First-principles data

r2SCAN meta-GGA run on Cu2MnAl Heusler alloy finished: volume = 12.9 Å³/atom; vs experimental value: volume = 13.17 Å³/atom (diffraction)
r2SCAN meta-GGA run on ScAlGe in Cmcm finished: volume = 17.9 Å³/atom
r2SCAN meta-GGA run on Ti2Sn3O10 in P21 finished: volume = 11.4 Å³/atom
r2SCAN+U run on SrW2O6 in C2/m finished: volume = 14.4 Å³/atom
r2SCAN+U run on olivine MgCoSiO4 finished: volume = 10.5 Å³/atom
HSE06+D3 run on K4HgP2 in R-3m finished: volume = 33.5 Å³/atom; vs experimental value: volume = 35.78 Å³/atom (diffraction)
r2SCAN+rVV10 run on AsS2 in C2/m finished: volume = 21.5 Å³/atom
HSE06+D3 run on AgIn2AsTe2 in Cc finished: volume = 30.6 Å³/atom